Simulation summary

| Crystal | Space group | Method | Result | experimental value |
|---|---|---|---|---|
| double perovskite La2NiPtO6 | - | r2SCAN+U shifted to the HSE06 gap | lowest photon energy with direct absorption coefficient α_dir ≥ 1 μm⁻¹ 3.65 eV; computed E_onset − E_g 0.17 eV; lowest photon energy with direct absorption coefficient α_dir ≥ 10 μm⁻¹ 3.99 eV; optical absorption coefficient for vertical transitions at a wavelength of 589 nm 0.00 per μm; ideal solar conversion efficiency of a 0.5 micron thick PV cell without phonon-assisted absorption 0.7 % | - |
| As4 Mn6 Y1 | P-6m2, #187 | r²SCAN | plasma frequency ω_p 2.01 eV; root-mean-square Fermi velocity 2.55 ×10⁵ m/s; electrical resistivity times electron MFP 33.2 ×10⁻¹⁶ Ω m²; minimum plasma energy ħω_p 1.66 eV; plasma frequency along the direction where it is highest 2.57 eV; ρλ product along the best axis 21.1 ×10⁻¹⁶ Ω m² | - |
| La2SiO5 | P21/c | HSE | computed smallest direct gap 6.30 eV; computed E_g (with SOC) 6.22 eV | optical gap 4.94 eV (undoped, indirect-allowed Tauc plot, diffuse reflectance) |
| Mn1 S4 Sc2 | C2/m, #12 | r²SCAN | max. atomic-sphere spin moment m_s 4.30 μB | Mn1 S4 Sc2 (cubic spinel, Fd-3m): ordered moment 5.27 μB (single crystal, for Mn, 1.38 K, single-crystal neutron diffraction refinement) |